DFT results

| compound | space group | system | method | remark | computed band gap [eV] | measured |
|---|---|---|---|---|---|---|
| PbSbAsO6 | P312 | (0001) biaxial strain, ε = -2.4% | DFT-LDA | - | 2.33 | - |
| Zn3S2Te | P3m1 | (0001) biaxial strain, ε = -1% | HSEsol | - | 1.21 | - |
| MnFe2NiB2 | Fmm2 | [100]–[010] shear strain: +1.8% | DFT (PBEsol) | - | 0.00 | - |
| VW | I41/amd | - | DFT (PBE) | - | 0.00 | - |
| delta-molybdenum mononitride | P6_3mc | (0001) biaxial strain, ε = -3.6% | DFT (PBE) | - | 0.00 | unstrained MoN (P63mc): band gap 0 eV (a metal, no gap) |
| Cr2VTe4 | C2/m | (001) plane strained biaxially by -3%, remaining dimensions unchanged | DFT-LDA | - | 0.00 | - |
| 2H-aluminum monophosphide | - | uniaxial strain ∥ [1-100]: +2% | PBEsol+D3(BJ) | - | 1.61 | unstrained AlP (zincblende, F-43m): band gap 2.52 eV (300 K, indirect) |
| Zn2Si2S3Te3 | C2/m | +1.5% shear strain between [001] and [010] | DFT (PBEsol) | - | 0.00 | - |
| SrTiNi2Zn | Amm2 | +2% biaxial strain in the (001) plane | r2SCAN meta-GGA | - | 0.00 | - |
| Si7C | P-43m | -0.8% biaxial strain in the (111) plane | DFT (PBEsol) | - | 0.00 | - |
| NbAg | Cmmm | - | SCAN | - | 0.00 | - |
| rock-salt cadmium(II) telluride | Fm-3m | (001) biaxial strain, ε = -3% | DFT (PBEsol) | - | 0.00 | unstrained CdTe (F-43m): band gap 1.5 eV (single crystal, 300 K, photoacoustic absorption edge) |
| Si (elemental silicon) | C2/m | (001) biaxial strain, ε = +0.8% | DFT (PBEsol) | doubtful: the gap is so narrow that the bands may be crossed or inverted | 0.10 | unstrained Si (diamond structure, Fd-3m): band gap 1.12 eV |
| Ni6As2P | P-6 | (0001) biaxial strain, ε = +1.5% | DFT (PBEsol) | - | 0.00 | - |
| W3MoTe8 | P-6m2 | -1.5% biaxial strain in the (0001) plane | DFT-LDA | - | 0.71 | - |
| LaZn2 | P6/mmm | - | DFT (PBE) | - | 0.00 | - |
| Si3N4 (trisilicon tetranitride) | Fd-3m | constrained to the Ge3N4 lattice | HSE06@PBE | - | 3.81 | unstrained Si3N4 (amorphous): band gap 5.0 eV (298 K) |
| layered lithium niobite | - | (0001) plane strained biaxially by +3%, remaining dimensions unchanged | GW (G0W0@PBEsol) | - | 2.15 | - |
| HfZrSe3Te | P3m1 | -1.5% biaxial strain in the (0001) plane | MS2 | - | 0.00 | - |
| MgInAlO4 | R3m | uniaxial strain ∥ [1-100]: +2% | r2SCAN meta-GGA | - | 3.01 | - |
| SnSi5 | P3m1 | - | HSE06@PBE | - | 0.57 | - |
| AuTlO2 | R-3m | - | DFT (PBEsol) | - | 0.00 | - |
| CdCaCl4 | - | two-dimensional (2D) nanosheet | HSE06@PBE | - | 5.38 | - |
| HfTiN | Pmn21 | +1.6% uniaxial strain along [010], other dimensions held | DFT (PBE) | - | 0.00 | - |
| MoSSe | P-6m2 | P-6m2 ordered phase, 5% dissimilar pairs | HSE06@PBE | - | 0.87 | MoSSe (Janus 1H monolayer, P3m1): optical gap 1.75 eV (monolayer, 77 K, photoluminescence) |
| NiO8I2 | - | sheet | HSEsol | - | 2.93 | - |
| ordered Ba0.5Sr0.5HfO3 | Imm2 | - | DFT (PBEsol) | - | 3.91 | - |
| KIn2Ga | F-43m | - | DFT-LDA | - | 0.00 | - |
| ZrTi3Si4 | Pm | +1.8% shear strain between [100] and [010] | DFT (PBE) | - | 0.00 | - |
| orthorhombic potassium metaniobate | - | starting from the Pm structure | HSE06@PBE | - | 4.02 | - |
| Nb6WC2N5 | P3m1 | (0001) biaxial strain, ε = +1% | DFT (PBEsol) | - | 0.00 | - |
| La2YCu3O6 | C2/m | constrained to the YIn2Cu3O6 lattice | r2SCAN meta-GGA | - | 2.71 | - |